Computed values

manganese monoselenide (P6_3/mmc), spins up-down-up-down
functional: GGA-PBEsol
theoretical E_g: 0.00 eV
expt.: MnSe (NaCl type, Fm-3m): band gap 2.5 eV

C6H4F8N2O6 (P-1)
functional: HSE06+D3
theoretical minimum vertical band gap: 6.386 eV

NiCaO3 (Pm-3m)
functional: AM05+U
average volume per atom: 10.1 Å3/atom

NiPdNa2O4 (P2/m), spins 120° spiral
functional: GGA-PBEsol
mean nearest-neighbour distance: 2.115 Å

scheelite-type NaO4I (I4_1/a)
functional: GGA-PBEsol
average volume per atom: 13.9 Å3/atom
expt.: volume 14.18 Å³/atom (diffraction)

Au4B4TeSSe6 (P1)
functional: BEEF-vdW
average volume per atom: 20.0 Å3/atom

Al3InBAs5 (R3m), +1.5% shear strain between [11-20] and [1-100]
functional: HSE
theoretical E_g: 0.21 eV

Cu5MgS3Te3 (P3m1)
functional: GGA-PBEsol
theoretical E_g: 0.00 eV